Calculated properties

We ran PBEsol on monoclinic ordered Sn0.5Ge0.125Si0.375 [Cm] (+1.6% biaxial strain in the (001) plane) and found that its volume is 27.7 Å³ per atom.

When NbNi3Te4 [P-43m] is calculated with PET-OMat-S (machine-learned potential), the volume is 24.3 Å³ per atom.

When tetragonal CaMg2Ag4 [I4/mmm] is calculated with PBEsol+D3 (remark: doubtful), the density of states within about 0.2 eV of the Fermi level is 0.342 states/eV per atom.

When rhombohedral SrLaBiZrO6 [R3] is calculated with vdW-DF2, the volume is 17.1 Å³ per atom.

We ran r2SCAN on Ca2LaGaCu2Se6 [Pm] and found that its calculated band gap is 0.20 eV.

We ran PBEsol on Fe2CoPt3 [Cmmm] (at 5 GPa) and found that its magnetic moment is 1.45 μB per atom.

We ran MACE-MPA-0 (machine-learned potential) on NaCl-type PuSb and found that its volume is 31.0 Å³ per atom. Experimentally, it has a volume of 30.39 Å³/atom (diffraction).

When trigonal VMoP2 [P3m1] is calculated with r2SCAN, the density is 6.254 g/cm³, the mean distance to the nearest neighbour is 2.405 Å, the lattice constant a is 3.182 Å and the lattice constant c is 25.29 Å.

We ran AM05 on NiAg2CuSn4 [C2/m] (remark: doubtful: it includes the strain energy of another functional's geometry) and found that its formation energy is -0.09 eV per atom.

When monoclinic YScCu2Te4 [P2/m] is calculated with mBJ, the hole mass (harmonic mean over directions) is 0.390 m_e and the median energy of the optical transitions is 3.296 eV.

When zinc-blende BP is calculated with PBEsol, the electron effective mass is 0.31 electron masses. When BP (F-43m) is measured, the electron mass is 0.67 m_e (zincblende, 300 K).

When tetragonal Ba2ZnAg3Sn4 [P-4m2] is calculated with PBEsol, the density of states within about 0.2 eV of the Fermi level is 0.443 states/eV per atom.